DFT results

formula; symmetry; case; theory; V/N [Å^3/atom]; lab value
La4BiAs2Te; P-1; -; DFT-r2SCAN; 32.5; -
C₂₄H₁₂B₂N₄S₄; P-1, no. 2; pressurized to 2 GPa; PBEsol+D3(BJ); 10.3; C24H12B2N4S4 (P-1) at ambient pressure: volume = 12.65 Å³/atom (173 K, diffraction)